{"compound": "Nb₂MoAl", "space_group": "P4₂/mmc", "method": "LAK", "electronic DOS in a window of about ±0.4 eV centered on the Fermi energy [states/eV per atom]": 0.678}
{"compound": "W₂CoPt₉", "space_group": "P4/mmm", "method": "DFT-PBEsol", "electronic DOS in a window of about ±0.4 eV centered on the Fermi energy [states/eV per atom]": 1.080, "degree of spin polarisation around EF [%]": -35.65, "Hill shear modulus [GPa]": 110.7, "Young's modulus E in the Hill approximation [GPa]": 294.2, "elastic stiffness coefficient c11 [GPa]": 392.4, "elastic stiffness coefficient c12 [GPa]": 227.6}
{"compound": "NiPt", "space_group": "P2/m", "system": "+2% axial strain in the [001] direction", "method": "DFT-PBEsol", "electronic DOS in a window of about ±0.4 eV centered on the Fermi energy [states/eV per atom]": 1.483, "degree of spin polarisation around EF [%]": -41.71, "maximum spin magnetic moment on a single atom [Bohr magnetons]": 0.757, "strain energy Es [meV per atom]": 3.869, "uniaxial stress σ (positive in tension) [GPa]": 4.788, "expt.": "unstrained Ni0.5Pt0.5 (alloy, Fm-3m): ordered moment = 0.28 μB (for Ni, magnetic diffuse neutron scattering)"}
{"compound": "Co₉ZnGa₂", "space_group": "P4/mmm", "system": "-4.5% (001) biaxial strain, out-of-plane dimension fixed", "method": "DFT-r2SCAN", "electronic DOS in a window of about ±0.4 eV centered on the Fermi energy [states/eV per atom]": 0.916, "degree of spin polarisation around EF [%]": -78.54, "maximum spin magnetic moment on a single atom [Bohr magnetons]": 1.708}
{"compound": "BaPb₃", "space_group": "R-3m", "method": "DFT-r2SCAN", "electronic DOS in a window of about ±0.4 eV centered on the Fermi energy [states/eV per atom]": 0.470}
{"compound": "VSi₂C₃", "space_group": "Cmc2₁", "method": "DFT-PBEsol", "electronic DOS in a window of about ±0.4 eV centered on the Fermi energy [states/eV per atom]": 0.417, "degree of spin polarisation around EF [%]": 37.33, "maximum spin magnetic moment on a single atom [Bohr magnetons]": 0.766}
{"compound": "Ge₂Sn₉C₅", "space_group": "R3m", "method": "DFT-r2SCAN", "electronic DOS in a window of about ±0.4 eV centered on the Fermi energy [states/eV per atom]": 0.338}
{"compound": "SrLaZn₂Si₂", "space_group": "Pmma", "method": "DFT-HSE06", "electronic DOS in a window of about ±0.4 eV centered on the Fermi energy [states/eV per atom]": 0.411}